Calculated properties

| Compound | Symmetry | Case | Theory | Remark | Result | experimental value |
|---|---|---|---|---|---|---|
| Mg10TlGa | C2 | -4.5% biaxial strain in the (001) plane | PBE+D3 | - | DOS near EF (about ±0.4 eV) 0.387 states/eV per atom | - |
| Cu4GaTaO8 | I-4m2 | - | LDA | doubtful: the run may have ended in a false, metastable or unconverged electronic or spin state | net spin moment 0.00 μB per atom | - |
| W3MoSe2Te6 | Pm | -4.5% biaxial strain in the (001) plane | r2SCAN+D3(BJ) | - | DOS near EF (about ±0.4 eV) 0.252 states/eV per atom; elastic strain energy 64.99 meV/atom; direction-averaged in-plane stress σip (positive for tension) -9.988 GPa | - |
| orthorhombic Cr3KNbO9 | Pmn21, no. 31 | - | r²SCAN | - | net spin moment 0.43 μB per atom | - |
| MnZnS2 | Cm | - | PBEsol | - | heat of formation -0.66 eV atom⁻¹ | - |
| orthorhombic BiCuNiSn | Pmm2, no. 25 | - | PET-OMat-S (machine-learned potential) | - | Voigt–Reuss–Hill shear modulus 33.80 GPa; Hill-averaged Young's modulus 88.93 GPa; Poisson's ratio (Voigt–Reuss–Hill average) 0.316; polycrystalline P-wave velocity 3.616 km/s; transverse sound velocity vt of the polycrystalline aggregate 1.877 km/s; ΘD (elastic) 232.5 K | - |
| hexagonal perovskite Ba3Ir2NiO9 | - | - | PBE+U | - | lattice parameter a 5.797 Å; unit cell dimension c 14.33 Å | a = 5.764, c = 14.308 Å (6-layer polytype, single crystal, 301 K, single-crystal X-ray diffraction) |
| Ti4Co7Ge3Si3 | R3m | at 4 GPa | LAK | - | calculated E_gap 0.00 eV | - |
| CdHg3S2Se2 | P3m1 | at 8 GPa | r²SCAN | - | atomic volume 24.6 Å3/atom | - |
| orthorhombic Mg6SeTe5 | Cmmm, no. 65 | biaxial ε∥ = +1.6%, (001) plane | r²SCAN | - | atomic volume 25.9 Å3/atom | - |
| zincblende CdTe | F-43m, no. 216 | - | PET-OMAD-S+D3(BJ) (machine-learned potential) | - | atomic volume 33.0 Å3/atom | volume = 34.01 Å³/atom (diffraction) |
| In4GaAs3N8 | P3m1 | - | PBEsol | - | calculated E_gap 0.00 eV | - |
| hexagonal Hf5N6Zr | P-6m2, no. 187 | at 4 GPa | r²SCAN | - | DOS near EF (about ±0.4 eV) 0.230 states/eV per atom | - |
| CaZrO3 | P3m1 | -2% biaxial strain in the (0001) plane | LDA | - | static dielectric constant κ 16.4 | unstrained CaZrO3 (Pnma): static permittivity = 28 (ceramic, 293 K, at 5 GHz) |
| 2H-CuInO2 | P63/mmc, no. 194 | biaxial ε∥ = -0.8%, (11-20) plane | PBE | - | strain along the (11-20) plane normal 0.816 % | - |
| monoclinic N7Ti4V3 | C2/m, no. 12 | +1% [100] uniaxial strain | GFN1-xTB (tight binding) | - | atomic volume 8.4 Å3/atom | - |